Computed values

- L21 InMnPd2, biaxial ε∥ = +3%, (001) plane: r2SCAN average volume per atom 16.3 A^3/atom
- CaO2Sr (P-3m1), P-3m1 configuration, 38% heteroatomic pairs: r2SCAN average volume per atom 15.3 A^3/atom
- Co3NbTi2 (Amm2), at 2.5 GPa: PBEsol average volume per atom 13.1 A^3/atom
- AlBi2LaO6 (P4/mmm): MS0 average volume per atom 14.4 A^3/atom
- Cr2Cu2S6Sb (C2/m), parallel spin configuration: WC average volume per atom 20.9 A^3/atom
- alpha-PbO2-type GeO2 (Pbcn): PBEsol average volume per atom 9.2 A^3/atom [observed: GeO2 (P42/mnm): volume = 9.20 Å³/atom (diffraction)]
- S3Zr2 (C2/m), -1.5% uniaxial strain parallel to [100]: r2SCAN average volume per atom 20.4 A^3/atom
- LiBSe2 (I-42d): PET-OMat-S (machine-learned potential) average volume per atom 18.1 A^3/atom